Calculated properties

crystal  space group  system  experiment  functional  remark  result
IrV2O5  C2/c  -  -  r²SCAN+U  -  mean atomic volume 10.2 Å³ per atom
Sr₂LaScO₅  C2/m, No. 12  -  -  DFT-r2SCAN  -  formation energy -3.39 eV atom⁻¹
Mo₂Si₂O₇  C2/m, No. 12  -  -  r²SCAN+U  -  volumetric mass density 4.61 g/cm³; E_hull (compound itself excluded from the hull) 24 meV/atom
CuZnFe₄O₈  F4̄3m, No. 216  -  -  r²SCAN+U  -  K0 181 GPa
NdAlBi₂  I4₁22, No. 98  -  -  r²SCAN+rVV10  4f levels left out  computed energy gap 0.00 eV
Ba₃Mo₂O₉  R3̄c, No. 167  -  -  r²SCAN+rVV10  -  net magnetization 0.00 μB/atom
Ra₂SiO₄  Pnma, No. 62  -  -  DFT-r2SCAN  -  formation energy -3.16 eV atom⁻¹
Zr₃MoN₅  Pmc2₁, No. 26  -  -  DFT-r2SCAN  -  computed energy gap 0.00 eV
LiBe₃O(BO₃)(CO₃)  P1, No. 1  -  -  DFT-r2SCAN  -  net magnetization 0.00 μB/atom
orthorhombic calcium metaplumbate  -  -  -  an optimally tuned hybrid with spin-orbit coupling  -  computed energy gap 2.07 eV
tin selenide (SnSe)  R3̄m, No. 166  -  SnSe (Fm-3m): volume = 27.27 Å³/atom (diffraction)  r²SCAN+rVV10  -  mean atomic volume 28.7 Å³ per atom
LaNi₂Au₃Sb₄  R3̄m, No. 166  -  -  r²SCAN+rVV10  -  mean atomic volume 22.9 Å³ per atom
Sc2VFe3  P63/mmc  (10-12) surface  -  DFT-r2SCAN  -  workfunction 3.37 eV
iron monoaluminide (FeAl)  P4/mmm, No. 123  -  FeAl (B2, Pm-3m): formation enthalpy = -50 kJ/mol, or -0.26 eV/atom  DFT-r2SCAN  -  formation energy -0.20 eV atom⁻¹
Nb₃Fe₃B  Fd3̄m, No. 227  double counting: fixed, bands: pbesol, kelvin: 600  -  PBEsol+DMFT at 600 K with a fixed double counting  -  magnetic-ion character at the poorer band edge in DMFT, set to 0 if gapless or if a wide band determines the gap 0.00 %
Cs4Sb2IBrCl10  P4/mmm  gap: HSE06, wavelength: 1064, thickness: 500  -  DFT-r2SCAN  -  computed Kane parameter Ep for the transition across the lowest direct bandgap 0.00 eV
NaCrP₂S₆  Fdd2, No. 43  -  -  DFT-HSE06  -  computed minimum direct band gap 3.10 eV
Sr₂ZrSe₄  Pbca, No. 61  -  -  DFT-r2SCAN  -  formation energy -1.96 eV atom⁻¹
Ca₂BN₂H  Pnma, No. 62  -  -  DFT-HSE06  -  computed minimum direct band gap 4.45 eV
Ti₁₂CrAl₃  P6̄m2, No. 187  -  -  DFT-r2SCAN  -  volumetric mass density 4.41 g/cm³; cohesive energy Ec 4.58 eV atom⁻¹; density of states at the Fermi level 0.694 per eV per atom
Th₄Pt₄CdBi  P4/m, No. 83  -  -  DFT-r2SCAN  -  K0 119 GPa
YNiCoO₄  P2₁/m, No. 11  -  -  r²SCAN+U  -  largest site-resolved magnetic moment 1.65 μ_B; saturation magnetisation μ_0M_s 0.00 T; FM stabilisation energy against the most favourable competing order -3.1 meV per magnetic atom
Ti₂CoPd₅  I4/mmm, No. 139  -  -  DFT-r2SCAN  -  mean atomic volume 14.3 Å³ per atom
SrNiAg  P2₁/m, No. 11  -  -  DFT-r2SCAN  -  volumetric mass density 6.06 g/cm³; E_hull (compound itself excluded from the hull) 64 meV/atom; cohesive energy Ec 3.23 eV atom⁻¹; density of states at the Fermi level 0.56 per eV per atom